According to GGA-PBEsol, MnFePtNi9 [P4mm] (+2% biaxial strain in the (110) plane) has a calculated band gap of 0.00 eV.
At the MACE-MPA-0 (machine-learned potential) level, ordered Ba0.5Sr0.5TiO3 [Imm2, orthorhombic] (+0.75% biaxial strain in the (001) plane) shows a volume of 13.1 Å³/atom.
According to GGA-PBE, Ga6P5As [P3m1, trigonal] (remark: doubtful: it includes the strain energy of another functional's geometry) has a formation energy of -0.40 eV/atom.
According to GGA-PBEsol, SnSi5 [P-3m1] (on the lattice of GeSi5) has a density of states within about 0.4 eV of the Fermi level of 0.113 states/eV per atom.
At the PET-OMAD-S (machine-learned potential) level, ordered Sn0.0625Si0.4375Ge0.5 [P-4m2, tetragonal] shows a volume of 22.0 Å³/atom.
At the PBE+D3(BJ) level, SiSe2 [I-42d, tetragonal] shows a density of 4.127 g/cm³, a mean distance to the nearest neighbour of 2.298 Å, a lattice constant a of 5.683 Å, a lattice constant c of 9.270 Å and a shortest distance from Si to another atom of 2.298 Å. As measured, SiSe2 (Ibam) has a density of 3.65 g/cm³.
At the GGA-PBE level, Ni3Pt5 [Cmm2, orthorhombic] (+1% biaxial strain in the (100) plane) shows a magnetic moment of 0.50 μB/atom.
According to GGA-PBEsol, alpha-quartz SiO2 [P3221, trigonal] (-1% uniaxial strain along [0001]) (remark: without LO-TO splitting) has a highest zone-center phonon of 1138 cm-1. In the lab, unstrained SiO2 (P3221) shows a highest zone-centre phonon of 1157 cm⁻¹ (1.5 K, infrared reflectivity fit).
According to BLYP, FePtPd2 [Fm-3m] has a volume of 16.0 Å³/atom.
At the PBE+D3(BJ) level, ordered Sn0.8Ge0.2SSe [P3m1, trigonal] (-3% biaxial strain in the (0001) plane) shows a lattice constant a of 3.594 Å, a lattice constant c of 30.17 Å, a density of 5.426 g/cm³, a mean distance to the nearest neighbour of 2.585 Å, a shortest distance from S to its first shell of neighbours of 2.478 Å and a longest distance from S to its first shell of neighbours of 2.568 Å.
According to AM05, HgCd2BeTe4 [Pm, monoclinic] (+1.5% biaxial strain in the (010) plane, other dimensions held) has a hole mass (harmonic mean over directions) of 0.141 m_e.
At the HSE06 level, ordered Sc0.75In0.25N [Cmmm, orthorhombic] (+1.2% biaxial strain in the (001) plane) shows a calculated band gap of 1.82 eV.
At the GGA-PBE level, SnCdSb2 [R3m, rhombohedral] (-4.5% biaxial strain in the (0001) plane) shows a density of states within about 0.2 eV of the Fermi level of 0.261 states/eV per atom, a mean Fermi velocity of 5.342 10⁵ m/s, an energy relative to the unstrained cell of 36.56 meV/atom and a mean in-plane stress, positive in tension of -3.581 GPa.
At the GGA-PBEsol level, ordered Sn0.25Ge0.75 [P3m1, trigonal] (+1.6% biaxial strain in the (0001) plane) shows a density of states within about 0.2 eV of the Fermi level of 0.089 states/eV per atom, an energy relative to the unstrained cell of 5.304 meV/atom and a mean in-plane stress, positive in tension of 2.099 GPa.
According to GGA-PBE, Co4YLu [F-43m, cubic] (no spin) has a density of states within about 0.2 eV of the Fermi level of 1.323 states/eV per atom and an energy relative to the ferromagnetic start of 40.57 meV per Co atom.
According to HSE06@PBE, Pb3STe2 [I4/mmm, tetragonal] (+2.4% uniaxial strain along [001], other dimensions held) has a calculated smallest direct gap of 0.421 eV.
According to SevenNet-0+D3(BJ) (machine-learned potential), In5PAs4 [R3m] has a bulk modulus of 54 GPa.
At the GGA-PBE level, Pb2SeTe [P3m1] shows a density of 6.276 g/cm³, a mean distance to the nearest neighbour of 3.027 Å, a lattice constant a of 5.374 Å, a lattice constant c of 6.569 Å and a mean distance from the Pb site to its 4 nearest neighbours of 3.097 Å.
According to HSE06@PBE, MgNaHBr2 [Pmmm, orthorhombic] has a calculated band gap of 4.77 eV.
At the r²SCAN level, pyrite-type PtSb2 [Pa-3] shows a bulk modulus of 119 GPa.
According to MACE-MPA-0 (machine-learned potential), PbSnGe2 [P-4m2, tetragonal] has an elastic constant C44 of 19.22 GPa, a Poisson's ratio (Hill average) of 0.321, a longitudinal speed of sound in a polycrystal of 2.950 km/s, a transverse speed of sound in a polycrystal of 1.514 km/s and an elastic Debye temperature of 161.9 K.
According to PBE+D3(BJ), ordered W0.25Mo0.75S0.5Se1.5 [Cm, monoclinic] (-4.5% biaxial strain in the (100) plane, other dimensions held) (remark: doubtful) has a hole mass (harmonic mean over directions) of 1.543 m_e.
At the vdW-DF-cx level, a free-standing 2D crystal of Sn2ZrS6 shows an electron affinity of 5.84 eV.
According to GGA-PBE, Hf3SiO8 [C2/m, monoclinic] has a mean distance from the Hf site to its 6 nearest neighbours of 2.088 Å.